Simulation summary

tetragonal NaBaAgHfS4 in I-4 by r²SCAN → calculated lowest direct bandgap 2.330 eV
tetragonal ordered Pd5Al0.5Ga0.5As in I4/mmm by HSE → compression modulus 169 GPa
trigonal TiMoS2Se2 in P3m1, +1.5% [11-20] uniaxial strain by GFN1-xTB (tight binding) (remark: doubtful: it relaxed to a cell whose proportions differ from the given one's by over 8%) → cell volume per atom 18.7 Å3/atom
orthorhombic AgFeSnSe4 in Imma, (001) biaxial strain, ε = +2% by r²SCAN → net magnetic moment μ 0.14 μ_B/atom
YbNiIn2 in Cmcm, -1% uniaxial strain along [010] by HSE → calculated bandgap energy 0.00 eV
tetragonal La2MnAlO6 in P4/mmm by GGA-PBEsol → net magnetic moment μ 0.28 μ_B/atom
rhombohedral ordered In0.2Al0.8As0.8Sb0.2 in R3m, (0001) biaxial strain, ε = -0.5% by GFN1-xTB (tight binding) → cell volume per atom 23.1 Å3/atom
trigonal GaAl2As3 in P3m1 by r²SCAN → cell volume per atom 22.8 Å3/atom
trigonal Ba3FeNb2O9 in P-3m1 by GGA-PBEsol → net magnetic moment μ 0.27 μ_B/atom
Sr3Ga2Cu2O5Se2 in I4/mmm, +1% uniaxial strain along [100] by GGA-PBEsol → E_strain 0.416 meV per atom, uniaxial stress (+ tensile, − compressive) 0.966 GPa
C12Cl8N4S2 in C2/m, at 2 GPa by HISS → calculated bandgap energy 1.42 eV
CuC2N3 in Pnma, at 8 GPa by MACE-MPA-0 (machine-learned potential) → cell volume per atom 10.7 Å3/atom
trigonal TaSnSe4 in P-3m1 by r2SCAN+D3(BJ) → density ρ 7.057 g cm⁻³, mean nearest-neighbor separation 2.648 Å, a-axis lattice constant 3.667 Å, cell parameter along the c axis 12.44 Å, mean bond length between the Sn site and its 6 nearest neighbours 2.670 Å
orthorhombic Mn3NP in Cmcm by r²SCAN (remark: doubtful) → Voigt–Reuss–Hill shear modulus 82.70 GPa, isotropic Young's modulus in the Voigt–Reuss–Hill (VRH) scheme 201.1 GPa, Voigt-Reuss-Hill Poisson ratio ν_VRH 0.216, polycrystalline longitudinal sound velocity 5.978 km s⁻¹, transverse elastic wave velocity in the polycrystal 3.599 km s⁻¹, Debye temperature derived from elastic moduli 534.2 K
rhombohedral Sn8Si7C in R3m, under 2 GPa by GGA-PBEsol → cell volume per atom 24.8 Å3/atom
rhombohedral chromium(III) chloride in R-3 by rev-vdW-DF2 (remark: doubtful) → CBM effective mass 2.52 m0
orthorhombic Pb2ZrSnO6 in Pmm2 by DD-RSH-CAM (remark: doubtful: the k-points may have missed a band edge, or a crossing of bands) → calculated bandgap energy 4.61 eV
tetragonal FeIr6Cu in P4/mmm, -3.6% [110] uniaxial strain by SOGGA (remark: doubtful) → cell volume per atom 13.0 Å3/atom
CdZnGeSe4 in I-4, -4.5% biaxial strain in the (001) plane, other dimensions held by HSE → CBM effective mass 0.17 m0
cubic Co4CuSe8 in F-43m, (111) biaxial strain, ε = -0.5% by PBEsol+DMFT → long-time d-shell moment in the paramagnet (maximum over sites) 0.098 μB, maximum equal-time d-shell moment 1.356 μB, effective mass enhancement 1.155
triclinic C24H18N6 in P-1, (010) biaxial strain, ε = +2.4% by rVV10 → cell volume per atom 10.0 Å3/atom; vs measured: unstrained C24H18N6 (P-1): volume 10.20 Å³/atom (298 K, diffraction)
Ru2Ir9Co in P4/mmm, at 3 GPa by r²SCAN → a-axis lattice constant 3.813 Å, cell parameter along the c axis 11.42 Å, density ρ 19.92 g cm⁻³, mean nearest-neighbor separation 2.681 Å, shortest Co–X distance (X in the first shell) 2.680 Å, maximum distance from Co to its first-shell neighbors 2.696 Å
CrFe2Ru in I-4m2 by GGA-PBEsol (remark: doubtful) → net magnetic moment μ 0.06 μ_B/atom
triclinic ordered Hf0.5Ti0.5Nb0.5Ta0.5C2 in P-1 by r²SCAN → calculated bandgap energy 0.00 eV
tetragonal Ag2FeCuP2O8 in P-4 by OFR2 → maximum local spin moment 3.668 μB
tetragonal Ta5W4Ru in P4/mmm by HISS → calculated bandgap energy 0.00 eV
monoclinic ordered Ga0.4Sc0.6N in C2/m by r²SCAN → CBM effective mass 0.48 m0
monoclinic C3Cl3N3 in C2/c, under 8 GPa by HSE06+D3 → cell volume per atom 13.2 Å3/atom; vs measured: C3Cl3N3 (Pmmn) at ambient pressure: volume 21.63 Å³/atom (diffraction)
trigonal Ir2Ni in P-3m1, (11-20) biaxial strain, ε = +0.75% by PBEsol+SOC → electronic DOS in a window of about ±0.2 eV centered on the Fermi energy 1.362 states/eV per atom, ⟨vF⟩ 3.540 10⁵ m/s
trigonal Au7Ni2 in P-31m by EAM (force field) → cell volume per atom 15.8 Å3/atom
Hg4ZnSeTe4 in I-4m2 by PET-OMAD-S (machine-learned potential) → cell volume per atom 32.1 Å3/atom
tetragonal ordered Hf0.5Ti0.5S2 in I-4 by PET-MAD-S 1.6+D3(BJ) (machine-learned potential) → cell volume per atom 26.2 Å3/atom